Relaxed structures from a DFT study of Re on Y's site in YF3 (Pnma)

They can include metastable forms and reference structures, such as a clean host or a free molecule. Learned potentials proposed many of the starting structures, and made any amorphous part.

A periodic cell (F72ReY23, charge -4, atomic moments summing to 1.8 μB), relaxed in r2SCAN with forces of up to 0.16 eV/Å left:
96
Lattice="6.3732 -6.8609 4.3766 -6.3732 -6.8609 -4.3766 6.3732 0 -8.7532" pbc="T T T"
F 2.222 -6.314 -11.104
Y 2.349 -8.472 -10.678
F 1.01 -7.304 -9.157
Y 5.58 -8.654 -8.997
F 3.097 -5.068 -9.013
Y 5.603 -1.562 -8.953
Y 0.776 -5.134 -8.475
F 3.318 -8.501 -8.354
F 5.176 -10.646 -8.208
F 5.348 -6.436 -8.162
F 5.347 -3.872 -8.17
F -1.09 -6.429 -8.102
F 2.146 -10.644 -7.183
F 8.479 -3.785 -7.179
F 2.117 -6.403 -7.076
F 8.469 -6.39 -7.124
F 2.077 -3.858 -7.085
Y 4.067 -11.935 -6.858
F 8.622 -10.592 -6.947
F 0.148 -8.592 -6.937
F 6.507 -8.529 -6.909
Y 4.005 -5.114 -6.868
F 6.272 -1.692 -6.719
Y 8.754 -8.579 -6.273
Y 2.362 -8.546 -6.325
Y 2.335 -1.69 -6.337
F -0.143 -5.144 -6.136
F 6.206 -5.121 -6.145
F 4.166 -2.998 -6.05
F 6.043 -12.038 -5.953
F 4.239 -9.752 -6.026
F -2.089 -7.325 -5.978
F 4.219 -7.239 -6.01
F 4.065 -0.388 -5.822
F 2.95 -11.771 -4.967
F 1.069 -2.995 -4.995
F 1.105 -9.843 -4.936
F 7.346 -9.848 -4.873
F 1.119 -7.274 -4.927
F 7.396 -7.269 -4.913
F 9.295 -5.093 -4.915
F 7.422 -2.972 -4.921
F 3.059 -5.142 -4.779
Y -0.771 -8.578 -4.672
Y 5.521 -8.561 -4.645
Y 5.468 -1.686 -4.616
F -2.957 -5.059 -4.547
Y 0.891 -11.997 -4.17
Y 0.844 -5.119 -4.09
Y 7.211 -5.104 -4.128
F 9.561 -8.647 -4.044
F 3.334 -8.546 -3.967
F -4.837 -7.916 -3.973
F 3.321 -1.877 -3.958
F -1.01 -10.735 -3.905
F 5.308 -3.844 -3.866
F 5.255 -10.702 -3.764
F -0.94 -6.45 -3.802
F 5.314 -6.399 -3.839
F -0.954 -3.819 -3.826
F -2.673 -8.649 -3.74
F 11.129 -6.615 -3.716
F 2.435 -13.362 -3.25
F 8.489 -6.385 -2.782
F 0.241 -1.776 -2.845
F 2.178 -10.718 -2.747
F 2.149 -6.436 -2.73
F 2.139 -3.928 -2.742
F 0.206 -8.609 -2.625
F 6.477 -8.57 -2.608
Y 4.007 -5.09 -2.465
Y -2.368 -5.069 -2.427
Y 3.955 -12.05 -2.26
F -0.066 -11.882 -1.978
Y 2.343 -8.575 -1.878
Y 2.255 -1.559 -1.895
F -0.143 -5.169 -1.796
F 6.25 -5.08 -1.847
F 4.245 -7.251 -1.685
F -2.157 -9.885 -1.623
F 4.222 -9.829 -1.628
F -2.028 -7.289 -1.582
F 4.238 -3.009 -1.627
F -1.996 -2.903 -1.65
Re 0.928 -13.151 -0.716
F 7.358 -7.256 -0.686
F 0.969 -3.087 -0.694
F 1.045 -7.227 -0.565
F 1.1 -9.718 -0.517
F 3.062 -5.146 -0.384
Y 5.54 -8.567 -0.311
Y 0.809 -5.111 0.24
F 3.355 -8.491 0.38
F 5.331 -6.402 0.482
Y 4.008 -5.105 1.87
F 4.206 -7.234 2.65

A periodic cell (F72ReY23, charge -3, atomic moments summing to 0.9 μB), relaxed in r2SCAN with forces of up to 0.36 eV/Å left:
96
Lattice="6.3732 -6.8609 4.3766 -6.3732 -6.8609 -4.3766 6.3732 0 -8.7532" pbc="T T T"
F 2.117 -6.424 -11.438
Y 2.246 -8.487 -10.814
F 1.052 -7.322 -9.252
Y 5.497 -8.583 -9.089
F 3.028 -5.116 -9.117
Y 5.587 -1.765 -9.092
Y 0.825 -5.146 -8.492
F 3.367 -8.562 -8.277
F 5.298 -6.399 -8.228
F 5.34 -3.868 -8.2
F -1.033 -6.484 -8.135
F 5.516 -10.264 -7.582
F 2.149 -10.706 -7.115
F 2.115 -6.421 -7.093
F 8.557 -6.407 -7.086
F 8.478 -3.855 -7.136
F 2.119 -3.845 -7.104
Y 4.131 -11.986 -6.972
F 8.551 -10.594 -7.044
F 0.143 -8.633 -6.95
F 6.553 -8.285 -6.859
Y 4.007 -5.149 -6.872
F 6.414 -1.754 -6.93
Y 2.348 -8.572 -6.295
Y 8.724 -8.552 -6.298
Y 2.359 -1.705 -6.322
F -0.13 -5.156 -6.142
F 6.191 -5.163 -6.135
F -2.072 -7.36 -6.035
F 4.206 -7.268 -6.011
F 4.215 -3.022 -6.039
F 4.224 -0.455 -6.027
F 6.039 -12.115 -5.923
F 4.094 -9.838 -5.813
F 1.077 -9.876 -4.909
F 7.385 -9.839 -4.903
F 1.049 -7.303 -4.925
F 1.055 -2.995 -4.945
F 7.41 -2.989 -4.925
F 3.067 -12.019 -4.756
F 7.457 -7.281 -4.797
F -3.043 -5.157 -4.767
F 3.021 -5.161 -4.78
F 9.268 -5.175 -4.765
Y 5.532 -8.561 -4.66
Y 5.528 -1.711 -4.66
Y -0.815 -8.601 -4.645
Y 0.904 -12.058 -4.154
Y 0.799 -5.147 -4.07
Y 7.185 -5.131 -4.074
F -3.009 -8.603 -4.041
F 9.7 -8.602 -4.01
F 3.346 -1.76 -4
F 3.313 -8.507 -3.92
F 11.608 -6.591 -3.931
F 5.3 -6.427 -3.855
F 5.284 -3.854 -3.856
F -0.976 -10.721 -3.776
F 5.351 -10.696 -3.756
F -1.017 -6.479 -3.826
F -1.016 -3.823 -3.844
F 2.277 -13.378 -2.785
F 2.153 -3.847 -2.781
F 2.128 -10.738 -2.709
F 2.099 -6.448 -2.741
F 8.513 -6.409 -2.675
F 0.147 -8.577 -2.589
F 6.504 -8.54 -2.569
Y -2.499 -5.13 -2.579
F 0.185 -1.724 -2.637
Y 3.99 -5.171 -2.477
Y 4.026 -12.021 -2.435
F 0.117 -12.509 -2.101
Y 2.343 -8.602 -1.888
Y 2.378 -1.729 -1.897
F -0.149 -5.16 -1.83
F 6.236 -5.135 -1.842
F 4.244 -9.84 -1.66
F -2.327 -9.683 -1.722
F 4.223 -7.308 -1.715
F -2.17 -7.243 -1.652
F -2.077 -3.011 -1.675
F 4.267 -3.06 -1.636
F 1.058 -3.111 -0.598
F 1.013 -9.827 -0.524
F 1.041 -7.302 -0.539
F 7.448 -7.318 -0.54
F 2.937 -5.162 -0.547
F 1.113 -0.667 -0.482
Y 5.53 -8.555 -0.287
Re -0.165 -11.614 -0.233
F 3.321 -8.557 0.344
Y 0.864 -5.186 0.289
F 5.268 -6.414 0.366
Y 4.204 -5.075 2.144
F 4.281 -7.35 2.648

A periodic cell (F72ReY23, charge -1, atomic moments summing to 4.8 μB), relaxed in r2SCAN:
96
Lattice="6.3732 -6.8609 4.3766 -6.3732 -6.8609 -4.3766 6.3732 0 -8.7532" pbc="T T T"
F 2.178 -6.458 -11.445
Y 2.347 -8.563 -10.673
F 1.047 -7.295 -9.265
F 3.044 -5.144 -9.119
Y 5.527 -8.593 -9.009
Y 5.526 -1.698 -9.008
Y 0.825 -5.144 -8.466
F 3.309 -8.565 -8.361
F 5.218 -10.676 -8.224
F -1.054 -6.449 -8.165
F 5.309 -6.431 -8.206
F 5.31 -3.861 -8.205
F 2.141 -10.722 -7.098
F 8.553 -10.689 -7.059
F 2.129 -6.431 -7.08
F 8.483 -6.434 -7.108
F 2.13 -3.858 -7.08
F 8.483 -3.855 -7.108
F 0.144 -8.592 -6.939
F 6.498 -8.565 -6.924
F 6.498 -1.725 -6.925
Y 4.05 -12.006 -6.835
Y 4.013 -5.145 -6.837
Y 2.352 -8.583 -6.288
Y 8.722 -8.587 -6.294
Y 2.354 -1.706 -6.289
F -0.129 -5.144 -6.155
F 6.217 -5.146 -6.164
F 6.101 -12.005 -6.005
F 4.226 -9.847 -6.001
F -2.129 -7.31 -6.019
F 4.231 -7.29 -6.024
F 4.232 -3 -6.025
F 4.225 -0.443 -6
F 1.063 -9.868 -4.895
F 7.418 -9.853 -4.884
F 1.071 -7.3 -4.907
F 7.424 -7.293 -4.897
F 1.073 -2.988 -4.907
F 7.424 -2.995 -4.898
F 3.034 -12.005 -4.752
F 3.05 -5.145 -4.759
F 9.368 -5.144 -4.815
F -3.083 -5.14 -4.704
Y -0.832 -8.58 -4.647
Y 5.534 -8.578 -4.638
Y 5.535 -1.712 -4.639
Y 0.826 -12.005 -4.073
Y 0.844 -5.144 -4.096
Y 7.213 -5.144 -4.101
F -3.041 -8.594 -3.991
F 3.325 -8.57 -3.973
F 9.68 -8.589 -3.987
F 3.327 -1.721 -3.972
F -1.09 -10.717 -3.902
F 5.318 -10.702 -3.789
F -1.002 -6.451 -3.819
F 11.59 -6.477 -3.845
F 5.317 -6.427 -3.844
F 5.318 -3.863 -3.844
F -1 -3.839 -3.82
F 2.142 -13.287 -2.689
F 2.143 -10.722 -2.69
F 2.137 -6.424 -2.714
F 8.515 -6.427 -2.723
F 2.137 -3.866 -2.715
F 0.154 -8.595 -2.596
F 6.517 -8.559 -2.561
F 0.157 -1.695 -2.598
Y -2.362 -5.144 -2.482
Y 4.03 -5.145 -2.451
Y 4.026 -12.006 -2.427
F -0.186 -12.002 -1.945
Y 2.344 -8.575 -1.902
Y 2.344 -1.716 -1.903
F -0.146 -5.147 -1.791
F 6.238 -5.145 -1.803
F -2.147 -9.852 -1.685
F 4.238 -7.292 -1.673
F 4.237 -2.999 -1.674
F 4.245 -9.841 -1.643
F -2.112 -7.302 -1.648
F -2.105 -2.986 -1.649
F 1.046 -9.79 -0.514
F 1.035 -7.273 -0.542
F 7.438 -7.282 -0.519
F 1.033 -3.02 -0.543
F 1.046 -0.505 -0.514
F 3.028 -5.145 -0.394
Y 5.543 -8.571 -0.269
Re 0.866 -12.007 0.204
Y 0.815 -5.146 0.269
F 3.333 -8.56 0.385
F 5.285 -6.434 0.477
Y 4.005 -5.146 1.898
F 4.226 -7.298 2.694

A periodic cell (F72ReY23, charge +1, atomic moments summing to 2.9 μB), relaxed in r2SCAN with forces of up to 0.17 eV/Å left:
96
Lattice="6.3732 -6.8609 4.3766 -6.3732 -6.8609 -4.3766 6.3732 0 -8.7532" pbc="T T T"
F 2.284 -6.489 -11.394
Y 2.354 -8.57 -10.654
F 1.072 -7.319 -9.236
F 3.054 -5.158 -9.088
Y 5.539 -8.525 -9.007
Y 5.479 -1.677 -8.975
Y 0.831 -5.168 -8.471
F 3.36 -8.579 -8.362
F 5.62 -10.95 -8.296
F 5.298 -3.849 -8.253
F -1.051 -6.469 -8.175
F 5.334 -6.402 -8.225
F 8.341 -10.956 -7.257
F 2.147 -10.745 -7.068
F 2.131 -6.433 -7.055
F 8.479 -6.403 -7.098
F 2.101 -3.867 -7.069
F 8.518 -3.846 -7.092
F 6.534 -8.59 -6.994
F 0.133 -8.586 -6.925
F 6.499 -1.714 -6.917
Y 4.064 -12.061 -6.833
Y 4.013 -5.137 -6.81
Y 2.355 -8.583 -6.31
Y 8.701 -8.538 -6.293
Y 2.317 -1.732 -6.292
F -0.175 -5.14 -6.16
F 6.235 -5.115 -6.191
F 4.302 -9.859 -6.138
F 6.095 -12.076 -5.995
F -2.159 -7.264 -6.004
F 4.256 -7.295 -6.046
F 4.224 -2.998 -6.043
F 4.176 -0.459 -5.966
F 7.445 -9.892 -4.976
F 1.065 -9.852 -4.906
F 1.053 -7.297 -4.876
F 7.415 -7.289 -4.921
F -3.463 -5.195 -4.876
F 1.006 -2.987 -4.862
F 7.442 -3.001 -4.881
F 9.412 -5.122 -4.783
F 3.082 -11.993 -4.743
Y 5.55 -8.586 -4.667
F -5.364 -6.941 -4.711
F 3.031 -5.117 -4.741
Y -0.833 -8.57 -4.639
Y 5.537 -1.723 -4.646
Y 0.861 -12.008 -4.196
Y 0.814 -5.134 -4.11
Y 7.215 -5.14 -4.105
F -3.035 -8.588 -3.982
F 3.344 -8.602 -4.027
F 9.647 -8.593 -4
F 5.309 -6.429 -3.851
F 5.316 -3.862 -3.857
F 3.322 -1.755 -3.939
F -1.01 -10.731 -3.796
F 5.327 -10.698 -3.834
F 11.497 -6.533 -3.826
F -1.075 -6.419 -3.823
F -1.111 -3.87 -3.81
F 2.104 -13.295 -2.729
F 2.098 -10.725 -2.708
F 2.143 -6.41 -2.727
F 8.491 -6.432 -2.707
F 2.099 -3.848 -2.667
F 6.503 -8.588 -2.591
Y 4.034 -12.005 -2.548
F 0.162 -8.601 -2.545
Y 4.016 -5.122 -2.475
F 0.126 -1.642 -2.472
Y -2.326 -5.194 -2.352
Y 2.382 -8.524 -1.991
Y 2.363 -1.7 -1.903
F -0.118 -5.126 -1.782
F 6.22 -5.134 -1.82
F -0.049 -12.022 -1.743
F -2.264 -3.022 -1.67
F -2.092 -9.898 -1.588
F 4.203 -9.868 -1.639
F -2.047 -7.328 -1.635
F 4.246 -7.28 -1.635
F 4.244 -2.996 -1.642
F 1.129 -9.844 -0.502
F 1.066 -7.295 -0.539
F 7.401 -7.308 -0.531
F 1.052 -2.862 -0.457
F 3.052 -5.128 -0.372
Y 5.505 -8.577 -0.222
Re 1.002 -11.79 -0.074
Y 0.836 -5.099 0.275
F 3.295 -8.594 0.404
F 5.349 -6.403 0.57
Y 3.988 -5.137 1.9
F 4.21 -7.292 2.683

A periodic cell (F72ReY23, charge +3, atomic moments summing to 1 μB), relaxed in r2SCAN with forces of up to 0.21 eV/Å left:
96
Lattice="6.3732 -6.8609 4.3766 -6.3732 -6.8609 -4.3766 6.3732 0 -8.7532" pbc="T T T"
F 2.142 -6.351 -11.571
Y 2.399 -8.667 -10.586
F 1.104 -7.289 -9.304
F 2.978 -5.155 -9.179
Y 5.63 -8.494 -9.046
Y 5.493 -1.815 -9.026
F 3.355 -8.62 -8.373
Y 0.856 -5.157 -8.381
F -1.062 -6.412 -8.314
F 5.32 -6.369 -8.308
F 5.296 -3.903 -8.32
F 5.454 -13.225 -8.242
F 5.77 -10.886 -8.088
F 8.178 -10.887 -7.309
F 2.064 -10.744 -7.053
F 2.159 -6.42 -7.079
F 2.149 -3.868 -7.085
F 0.123 -8.527 -6.997
F 6.528 -8.518 -6.967
F 8.53 -6.38 -7.029
F 8.563 -3.871 -7.035
F 6.556 -1.693 -6.984
Y 3.9 -12.01 -6.854
Y 4.053 -5.155 -6.786
F 6.464 -12.274 -6.397
Y 2.332 -8.565 -6.312
Y 8.691 -8.486 -6.276
Y 2.314 -1.732 -6.296
F 4.285 -9.914 -6.171
F -0.176 -5.134 -6.235
F 6.259 -5.129 -6.222
F 4.264 -7.315 -6.086
F 4.272 -2.972 -6.105
F 4.25 -0.403 -6.139
F -2.209 -7.221 -6.018
F 7.429 -9.931 -5.008
F 1.009 -9.822 -4.947
F 1.015 -7.267 -4.93
F 7.412 -7.284 -4.878
F 1.008 -2.998 -4.885
F 7.417 -3.023 -4.891
F 3.076 -12.028 -4.793
F 3.034 -5.119 -4.784
Y 5.531 -8.588 -4.679
F -5.311 -7.128 -4.737
F 9.509 -5.135 -4.663
Y 5.544 -1.712 -4.684
Y -0.861 -8.543 -4.639
Y 0.867 -12.001 -4.261
Y 0.835 -5.141 -4.155
F 3.33 -8.626 -4.077
Y 7.145 -5.152 -4.104
F 5.304 -10.761 -3.955
F 9.683 -8.555 -3.997
F 3.333 -1.699 -4.039
F -3.029 -8.562 -3.908
F -1.127 -6.364 -3.852
F 5.273 -6.435 -3.873
F 5.278 -3.857 -3.874
F -1.113 -3.872 -3.805
F -0.936 -10.74 -3.687
F 2.066 -13.306 -2.767
F 2.096 -10.735 -2.811
F 2.15 -6.42 -2.773
F 8.437 -6.415 -2.68
F 2.13 -3.849 -2.726
Y 3.981 -11.998 -2.578
F 6.504 -8.64 -2.628
F 0.098 -8.44 -2.589
Y 3.994 -5.149 -2.471
F 0.103 -1.709 -2.451
Y -2.16 -5.161 -2.259
Y 2.336 -8.562 -2.001
Y 2.367 -1.73 -2.001
F -0.034 -5.106 -1.801
F 6.184 -5.144 -1.844
F -2.179 -7.305 -1.656
F -2.289 -3.019 -1.667
F 4.176 -9.925 -1.634
F 4.232 -7.301 -1.612
F 4.232 -2.982 -1.627
F -2.034 -9.943 -1.514
F 0.112 -12.003 -1.272
F 1.08 -9.674 -0.603
F 7.377 -7.325 -0.558
F 2.429 -12.009 -0.473
F 1.123 -7.186 -0.535
F 1.099 -2.921 -0.478
F 3.12 -5.121 -0.33
Y 5.495 -8.586 -0.242
Y 0.904 -5.117 0.297
Re 0.803 -12.23 0.494
F 3.356 -8.573 0.492
F 5.434 -6.399 0.689
Y 4.039 -5.147 1.923
F 4.265 -7.257 2.808

A periodic cell (F72ReY23, charge +1, atomic moments summing to 2.9 μB), relaxed in r2SCAN:
96
Lattice="6.3732 -6.8609 4.3766 -6.3732 -6.8609 -4.3766 6.3732 0 -8.7532" pbc="T T T"
F 1.969 -6.203 -11.633
Y 2.329 -8.613 -10.668
F 1.07 -7.261 -9.352
F 3.052 -5.132 -9.09
Y 5.477 -8.614 -8.973
Y 5.536 -1.769 -9.008
Y 0.831 -5.123 -8.475
F 3.275 -8.56 -8.375
F 5.615 -13.067 -8.295
F 5.299 -6.442 -8.252
F 5.136 -10.627 -8.208
F -1.049 -6.454 -8.213
F 5.334 -3.888 -8.225
F 2.117 -10.718 -7.084
F 2.101 -6.423 -7.069
F 8.519 -6.446 -7.091
F 2.132 -3.859 -7.054
F 8.48 -3.884 -7.098
F 8.648 -10.67 -7.022
F 0.128 -8.564 -6.964
F 6.534 -1.701 -6.994
F 6.501 -8.578 -6.917
Y 4.061 -11.947 -6.833
Y 4.016 -5.155 -6.81
Y 2.319 -8.56 -6.29
Y 8.726 -8.584 -6.276
Y 2.352 -1.707 -6.309
F -0.175 -5.153 -6.162
F 6.237 -5.173 -6.19
F 4.304 -0.431 -6.142
F 6.098 -11.937 -6.001
F 4.18 -9.831 -5.97
F -2.171 -7.283 -6.017
F 4.225 -7.294 -6.042
F 4.255 -2.995 -6.048
F 1.03 -9.845 -4.906
F 7.445 -9.833 -4.858
F -5.244 -7.305 -4.879
F 1.007 -7.305 -4.86
F 7.443 -7.29 -4.882
F -3.461 -5.096 -4.868
F 1.053 -2.996 -4.875
F 7.414 -3.001 -4.92
F 9.415 -5.169 -4.778
F 3.081 -12.019 -4.744
F 3.031 -5.175 -4.742
Y 5.549 -1.707 -4.665
Y -0.865 -8.575 -4.6
Y 5.538 -8.567 -4.645
Y 0.863 -12.006 -4.199
Y 0.814 -5.158 -4.107
Y 7.214 -5.152 -4.102
F -3.078 -8.558 -3.974
F 9.732 -8.574 -3.986
F 3.344 -1.688 -4.029
F 3.321 -8.541 -3.942
F 5.316 -6.429 -3.856
F 5.309 -3.862 -3.852
F -1.023 -10.75 -3.803
F 5.321 -10.686 -3.8
F -1.115 -6.418 -3.813
F -1.075 -3.872 -3.824
F 2.099 -13.285 -2.706
F 2.106 -10.719 -2.728
F 2.098 -6.443 -2.663
F 8.52 -6.407 -2.691
F 2.144 -3.881 -2.727
Y 4.035 -12.009 -2.548
F 0.126 -8.646 -2.472
F 6.505 -8.568 -2.548
Y 4.017 -5.171 -2.475
F 0.162 -1.688 -2.544
Y -2.324 -5.095 -2.352
Y 2.382 -1.768 -1.992
Y 2.364 -8.59 -1.905
F -0.118 -5.164 -1.782
F 6.22 -5.157 -1.819
F -0.049 -11.991 -1.742
F -2.163 -9.859 -1.693
F -2.26 -7.268 -1.67
F 4.214 -9.891 -1.628
F 4.244 -7.299 -1.64
F -2.052 -2.961 -1.638
F 4.246 -3.013 -1.634
F 1.051 -7.429 -0.456
F 7.438 -7.3 -0.526
F 1.065 -2.994 -0.54
F 3.053 -5.161 -0.373
F 1.017 -10.204 -0.345
Y 5.541 -8.584 -0.264
Re 0.998 -12.222 -0.074
Y 0.837 -5.191 0.277
F 3.336 -8.569 0.395
F 5.362 -6.421 0.584
Y 3.983 -5.152 1.902
F 4.28 -7.254 2.79

A periodic cell (F72ReY23, charge +4), relaxed in HSE06 with forces of up to 0.22 eV/Å left:
96
Lattice="6.3732 -6.8609 4.3766 -6.3732 -6.8609 -4.3766 6.3732 0 -8.7532" pbc="T T T"
F 1.955 -6.271 -11.631
Y 2.337 -8.679 -10.624
F 1.076 -7.247 -9.371
F 2.989 -5.145 -9.172
Y 5.505 -8.471 -9.021
Y 5.505 -1.82 -9.02
F 3.331 -8.601 -8.371
Y 0.88 -5.145 -8.369
F -1.045 -6.393 -8.337
F 5.316 -6.377 -8.333
F 5.316 -3.914 -8.333
F 5.612 -13.142 -8.175
F 5.611 -10.871 -8.177
F 8.333 -10.882 -7.254
F 2.051 -10.734 -7.073
F 2.162 -6.419 -7.072
F 8.538 -6.402 -7.062
F 2.162 -3.871 -7.072
F 8.538 -3.888 -7.062
F 6.553 -8.599 -7.026
F 0.143 -8.51 -7.012
F 6.552 -1.692 -7.026
Y 3.853 -12.006 -6.851
Y 4.059 -5.144 -6.768
F 6.508 -12.004 -6.495
Y 2.314 -8.562 -6.306
Y 2.314 -1.728 -6.306
F 4.26 -9.911 -6.16
Y 8.71 -8.471 -6.248
F -0.174 -5.145 -6.226
F 6.255 -5.145 -6.236
F 4.26 -0.379 -6.16
F 4.272 -7.326 -6.094
F 4.271 -2.963 -6.094
F -2.188 -7.212 -6.007
F 7.45 -9.903 -4.994
F 0.995 -9.822 -4.934
F 1.003 -7.294 -4.885
F 7.393 -7.278 -4.917
F 1.003 -2.996 -4.885
F 7.393 -3.012 -4.917
F 3.057 -12.005 -4.794
F -5.303 -6.933 -4.789
F 3.034 -5.145 -4.774
Y 5.537 -8.586 -4.673
F 9.501 -5.145 -4.67
Y 5.537 -1.703 -4.673
Y -0.867 -8.556 -4.603
Y 0.859 -12.006 -4.271
Y 0.854 -5.145 -4.162
Y 7.136 -5.145 -4.113
F 5.329 -10.757 -3.96
F 3.344 -8.611 -4.044
F 9.704 -8.55 -3.994
F 3.344 -1.679 -4.044
F -3.057 -8.526 -3.917
F 5.281 -6.432 -3.869
F 5.282 -3.858 -3.869
F -1.089 -6.397 -3.78
F -1.089 -3.892 -3.779
F -0.954 -10.753 -3.684
F 2.095 -13.287 -2.78
F 2.095 -10.724 -2.78
F 2.148 -6.439 -2.732
F 8.424 -6.416 -2.697
F 2.148 -3.85 -2.733
Y 4.016 -12.005 -2.617
F 6.517 -8.64 -2.636
Y 4.004 -5.144 -2.471
F 0.127 -8.611 -2.44
F 0.127 -1.679 -2.44
Y -2.113 -5.145 -2.207
Y 2.392 -8.559 -2.015
Y 2.392 -1.731 -2.015
F 0 -5.145 -1.777
F 6.171 -5.145 -1.829
F -2.259 -7.296 -1.669
F -2.259 -2.993 -1.669
F 4.185 -9.938 -1.63
F 4.242 -7.321 -1.606
F 4.242 -2.969 -1.606
F -2.092 -9.92 -1.538
F 0.054 -12.006 -1.328
F 7.369 -7.329 -0.557
F 2.492 -12.007 -0.469
F 1.104 -7.396 -0.487
F 1.105 -2.894 -0.487
F 1.072 -10.218 -0.411
F 3.089 -5.145 -0.345
Y 5.506 -8.595 -0.227
Y 0.905 -5.145 0.286
Re 0.831 -12.005 0.397
F 3.317 -8.625 0.46
F 5.419 -6.398 0.693
Y 4.004 -5.145 1.909
F 4.282 -7.23 2.839

A periodic cell (F72ReY23, charge +3, net moment 1 μB), relaxed in HSE06 with forces of up to 0.25 eV/Å left:
96
Lattice="6.3732 -6.8609 4.3766 -6.3732 -6.8609 -4.3766 6.3732 0 -8.7532" pbc="T T T"
F 2.137 -6.348 -11.578
Y 2.395 -8.676 -10.579
F 1.1 -7.296 -9.31
F 2.974 -5.155 -9.188
Y 5.629 -8.479 -9.048
Y 5.487 -1.829 -9.021
F 3.363 -8.619 -8.368
Y 0.866 -5.158 -8.377
F -1.05 -6.411 -8.308
F 5.324 -6.367 -8.294
F 5.301 -3.899 -8.308
F 5.457 -13.222 -8.236
F 5.792 -10.897 -8.085
F 8.157 -10.896 -7.324
F 2.069 -10.746 -7.066
F 2.167 -6.419 -7.084
F 2.154 -3.87 -7.091
F 0.133 -8.526 -7.009
F 6.535 -8.513 -6.978
F 8.535 -6.377 -7.038
F 8.568 -3.872 -7.042
F 6.559 -1.694 -6.994
Y 3.884 -12.014 -6.856
Y 4.058 -5.152 -6.78
F 6.471 -12.285 -6.404
Y 2.328 -8.567 -6.318
Y 8.687 -8.478 -6.273
Y 2.314 -1.734 -6.301
F 4.282 -9.922 -6.166
F -0.181 -5.133 -6.229
F 6.252 -5.129 -6.211
F 4.254 -7.317 -6.072
F 4.262 -2.971 -6.089
F 4.242 -0.399 -6.129
F -2.215 -7.219 -6.013
F 7.423 -9.929 -5.018
F 1.001 -9.821 -4.956
F 1.007 -7.266 -4.936
F 7.405 -7.286 -4.887
F 1 -2.997 -4.89
F 7.41 -3.024 -4.901
F 3.069 -12.031 -4.802
F 3.028 -5.119 -4.79
Y 5.53 -8.59 -4.677
F -5.318 -7.12 -4.733
F 9.506 -5.136 -4.665
Y 5.543 -1.715 -4.681
Y -0.861 -8.541 -4.638
Y 0.87 -12 -4.266
Y 0.841 -5.14 -4.157
F 3.339 -8.629 -4.073
Y 7.144 -5.149 -4.107
F 9.693 -8.557 -3.989
F 3.339 -1.696 -4.034
F 5.314 -10.765 -3.949
F -3.021 -8.561 -3.895
F 5.282 -6.433 -3.864
F 5.287 -3.862 -3.865
F -1.12 -6.358 -3.845
F -1.107 -3.873 -3.795
F -0.931 -10.749 -3.677
F 2.075 -13.307 -2.778
F 2.108 -10.741 -2.824
F 2.159 -6.416 -2.778
F 8.439 -6.418 -2.694
F 2.137 -3.85 -2.73
Y 3.991 -12 -2.59
F 6.513 -8.643 -2.639
F 0.104 -8.436 -2.602
Y 3.997 -5.147 -2.468
F 0.111 -1.705 -2.451
Y -2.154 -5.16 -2.252
Y 2.336 -8.558 -2.01
Y 2.373 -1.736 -2.008
F -0.045 -5.103 -1.792
F 6.176 -5.147 -1.832
F -2.186 -7.302 -1.652
F -2.301 -3.021 -1.663
F 4.169 -9.928 -1.628
F 4.23 -7.308 -1.604
F 4.231 -2.975 -1.619
F -2.034 -9.94 -1.511
F 0.12 -12.001 -1.25
F 1.074 -9.644 -0.622
F 7.366 -7.329 -0.567
F 2.406 -12.011 -0.47
F 1.116 -7.175 -0.543
F 1.094 -2.916 -0.486
F 3.11 -5.121 -0.334
Y 5.492 -8.59 -0.237
Y 0.899 -5.112 0.296
Re 0.8 -12.243 0.503
F 3.362 -8.571 0.503
F 5.438 -6.392 0.701
Y 4.029 -5.144 1.925
F 4.263 -7.259 2.813
